Computed values

Within r2SCAN0, C40 VSi2 (P6422) is found to have a lattice parameter a of 4.494 angstrom and a lattice parameter c of 6.278 angstrom. In experiments on it, a = 4.572 Å (hexagonal). Within r2SCAN, Nd10OSe14 (I41/acd) is found to have a lattice parameter a of 15.728 angstrom and a lattice parameter c of 20.807 angstrom. When it is measured, a = 15.598, c = 20.629 Å (293 K, diffraction). Within vdW-DF-cx, Y-123 (Ba2YCu3O7) is found to have a lattice parameter a of 3.797 angstrom, a cell length b of 3.881 angstrom and a lattice parameter c of 11.518 angstrom. Experimentally, it has a = 3.814, b = 3.881, c = 11.639 Å (diffraction, on the paper's own axes). Within r2SCAN0, xenotime HoPO4 is found to have a lattice parameter a of 6.830 angstrom and a lattice parameter c of 5.967 angstrom. In experiments on it, a = 6.877, c = 6.018 Å (diffraction). tetragonal Heusler Rh2FeSn was studied in AM05, where its lattice parameter a equals 4.074 angstrom and its lattice parameter c equals 7.002 angstrom. In experiments on it, a = 4.15, c = 6.91 Å. Within r2SCAN, Pb3BiV3O12 (No. 9) is found to have a lattice parameter a of 10.797 angstrom, a cell length b of 15.262 angstrom and a lattice parameter c of 9.342 angstrom. Th3N4 (R-3m) was studied in r2SCAN, where its lattice parameter a equals 3.874 angstrom and its lattice parameter c equals 27.468 angstrom. Experiment gives it a = 3.871, c = 27.385 Å (hR7). Within vdW-DF-cx, CuHg(SeO3)2 (No. 14) is found to have a lattice parameter a of 7.599 angstrom, a cell length b of 10.443 angstrom, a lattice parameter c of 7.358 angstrom and a β of 94.20 °. Within optB86b-vdW, TiCl4 (No. 14) is found to have a lattice parameter a of 9.602 angstrom, a cell length b of 6.439 angstrom, a lattice parameter c of 9.618 angstrom and a β of 102.09 °. NdAlO3 perovskite (No. 167) was studied in LDA, where its lattice parameter a equals 5.277 angstrom and its lattice parameter c equals 12.741 angstrom. Measurements on it find a = 5.322, c = 12.916 Å. Cr2(SO4)3 (No. 148) was studied in r2SCAN0, where its lattice parameter a equals 8.124 angstrom and its lattice parameter c equals 21.946 angstrom. When it is measured, a = 8.132, c = 21.943 Å (hexagonal). γ-TiAl (No. 123) was studied in rev-vdW-DF2, where its lattice parameter a equals 2.807 angstrom and its lattice parameter c equals 4.061 angstrom. Measurements on TiAl (tetragonal P4/mmm) find a = 2.826, c = 4.074 Å (phase in multiphase Dy-doped Ti-Al alloy, XRD Rietveld refinement).